crystal, space group, system, method, remark, volume per atom [Å^3/atom], experiment
Ti5Pb, Cmmm, -, DFT (PBEsol), -, 17.7, -
C51H33Cl3O4S4, P1, at 2 GPa, HSE06+D3, -, 9.8, "C51H33Cl3O4S4 (P1) at ambient pressure: volume 11.00 Å³/atom (150 K, diffraction)"
ScMnPd2, P4/mmm, -, MS1, -, 15.9, -
delta′-NbN, -, +1.5% uniaxial strain parallel to [11-20], optPBE-vdW, -, 10.9, unstrained NbN (P63/mmc): volume 10.55 Å³/atom (diffraction)
wurtzite CdTe, P6_3mc, -, vdW-DF3-opt2, -, 35.3, CdTe (F-43m): volume 34.01 Å³/atom (diffraction)
ordered Sn0.4Ge0.6Se0.4Te0.6, Imm2, +1.5% uniaxial strain parallel to [001], hybrid DFT (HSE06), -, 28.2, -
Ta4TiC5, R-3m, -, vdW-DF3-opt1, -, 10.8, -
Co4PtNiAl2, Cmmm, -, EAM (force field), -, 12.7, -
C14H14N4O6, P-1, -1.2% uniaxial strain parallel to [010], rVV10, -, 8.8, "unstrained C14H14N4O6 (P-1): volume 9.09 Å³/atom (100 K, diffraction)"
PoBiBr, P3m1, +2% uniaxial strain along [11-20], optB88-vdW, -, 36.9, -
GeSSe, P6_3mc, -, SCAN+rVV10, -, 21.4, -
InTeF, P-1, -, rev-vdW-DF2, -, 25.3, -
Sr2ErPt4Si3, P-4m2, -, PET-OMat-S (machine-learned potential), -, 20.3, -
ordered MgS0.5Te0.5, P1, -, DFT (r2SCAN), -, 27.6, -
ZrMnNi4Te6, Pm, -, r²SCAN+rVV10, doubtful, 23.4, -
SnHgSe2, I-42d, -, DFT (LDA), -, 32.4, -